DFT results

AuAg2Sb3 [Amm2] was studied in PET-OMat-S (machine-learned potential), where its volume equals 23.6 Å³ per atom.
GaScO$_{3}$ [Cm] was studied in DFT (PBEsol), where its volume equals 11.7 Å³ per atom.
As measured, unstrained SiO2 (P3221) has a volume of 12.55 Å³/atom (diffraction). alpha-quartz SiO2 [P3121] (+0.75% biaxial strain in the (0001) plane) was studied in rigid-ion Morse (force field), where its volume equals 12.8 Å³ per atom.
Within MACE-MPA-0 (machine-learned potential), In$_{2}$Al$_{2}$As$_{2}$SbP [P1] (P1 chemical order, 67% hetero-pairs) is found to have a volume of 26.9 Å³ per atom.
ThReB$_{4}$ [Cmmm] (biaxially strained by +1% in the (001) plane) was studied in MACE-MPA-0 (machine-learned potential), where its volume equals 11.3 Å³ per atom.
When unstrained MoN (P63mc) is measured, the volume is 10.01 Å³/atom (diffraction). Within MACE-MPA-0 (machine-learned potential), MoN [P6$_{3}$/mmc] (biaxially strained by -1% in the (0001) plane) is found to have a volume of 9.8 Å³ per atom.
Within LAK, PbSn$_{4}$Se$_{5}$ [I4/mmm] (biaxially strained by -1.6% in the (001) plane) is found to have a volume of 29.6 Å³ per atom.
Within DFT (PBEsol), AlBN$_{2}$ [Cm] (uniaxial [010] strain of +4.5%) is found to have a volume of 8.8 Å³ per atom.
Experiment gives unstrained Sr2CuTeO6 (I4/m) a volume of 12.49 Å³/atom (diffraction). Sr2CuTeO6 [I4/m] (+1.6% biaxial strain in the (001) plane) was studied in DFT (PBEsol), where its volume equals 12.6 Å³ per atom.
In experiments on unstrained Li2ZnSnSe4 (Pc), the volume is 24.45 Å³/atom (296 K, diffraction). Li$_{2}$ZnSnSe$_{4}$ [I$\bar{4}$] (biaxially strained by +1% in the (001) plane) was studied in optB88-vdW, where its volume equals 25.5 Å³ per atom.
Within CHGNet 0.3.0 (machine-learned potential), Ta$_{2}$TiC$_{3}$ [C2/m] (uniaxial [100] strain of -4.5%) is found to have a volume of 10.8 Å³ per atom.
Hg$_{2}$ZnS$_{3}$ [P3m1] was studied in DFT (PBE), where its volume equals 24.6 Å³ per atom.